Calculated properties

We ran HSE06 on hexagonal PbO₂ in P6₃mc and found that its calculated VBM–CBM gap is 1.15 eV. Experiment gives PbO2 (β, P42/mnm) an optical gap of 1.7 eV.
We ran r2SCAN on orthorhombic Nb₂Mn₂FeSi in Cmcm and found that its highest magnetic moment on any atom is 2.21 μ_B, its μ_0M is 0.00 T, its magnitude of the spin polarisation P at the Fermi energy is 0.00 % and its energy change from FM to the most stable non-FM ordering is -27 meV per magnetic atom.
When hexagonal ZrReSi in P6̄2m is calculated with r2SCAN, the V/N is 16.0 Å^3/atom.
We ran r2SCAN on trigonal NaMgAlB₂₆C₆N₂₀ in P312 and found that its V/N is 9.4 Å^3/atom.
We ran r2SCAN+rVV10 on CuIn3P2Te2 in P-4m2 and found that its ΔE_f is -0.33 eV per atom.
When Sr9Ti4O17 in I4/mmm is calculated with r2SCAN, the magnetic moment per atom is 0.00 μ_B/atom.
When rhombohedral CuZn₆Be₈InS₁₆ in R3m is calculated with r2SCAN, the B_0 is 84 GPa.
When the (211) facet of cubic Fe₅Co₃ in Im3̄m is calculated with r2SCAN, the surface energy σ is 2.91 J/m2.
We ran a search for surface states (r2SCAN) on rock-salt SrO in Fm-3m and found that its calculated band gap narrowing due to unoccupied surface states is 0.61 eV, its calculated energy by which filled surface states extend into the bandgap is 0.19 eV and its calculated portion of the bandgap spanned by surface states is 0.80 eV.
When rhombohedral Ga₃AlO₆ in R3 is calculated with HSE06, the calculated min. direct gap is 5.45 eV. As measured, Al0.5Ga1.5O3 (alloy, monoclinic beta, C2/m) has a band gap of 5.15 eV (film, XPS energy loss onset).
When the (111) facet of tetragonal BaLa₂ZnO₅ in I4/mcm is calculated with r2SCAN, the surface energy σ is 1.00 J/m2.
When orthorhombic KV₂O₅ in Pmmn is calculated with PBEsol, the mass per unit volume is 3.23 g/cc and the signed distance to the hull of all other phases (positive above) is -7 meV/atom.
We ran r2SCAN on the (001) surface of Ru2TlAs2 in I4/mmm and found that its surface energy σ is 0.16 J/m2.
We ran r2SCAN+rVV10 on the (101̄1) facet of rhombohedral RbDySe₂ in R3̄m and found that its surface energy σ is 0.62 J/m2.
We ran r2SCAN+rVV10 on the (001) facet of orthorhombic Ta₃Ir₄Al₂Sb₃ in Fmm2 (remark: may be polar) and found that its surface energy σ is 2.18 J/m2.
We ran r2SCAN on monoclinic Ba₃SnGe₃Se in C2/m and found that its V/N is 32.6 Å^3/atom.